{"formula": "(10-10)-oriented wurtzite cadmium sulfide surface", "case": "14.5 Å thick film", "xc": "PBE0@PBE", "ionization potential [eV]": 6.99, "experiment": "CdS (P63mc): ionisation energy = 7.26 eV (photoemission)"}
{"formula": "SrTe (strontium telluride)", "case": "film with its surfaces parallel to the (001) planes, t ≈ 13 Å, outermost Sr atoms replaced with Ca", "xc": "HSE06@PBE", "ionization potential [eV]": 5.34}